Computed values

Calculations on the CdZn₂STe₂(112̄0) surface (space group P3m1, No. 156) (8.5 Å thick layer) with mBEEF yield a VBM depth below vacuum of 5.9 eV.
Calculations on the CsPbBr₃(100) surface (space group Cmcm, No. 63) (8.9 Å thick layer) with DFT-r2SCAN yield a VBM depth below vacuum of 5.8 eV. Experiment gives CsPbBr3 (Pnma) an ionisation energy of 5.8 eV (film).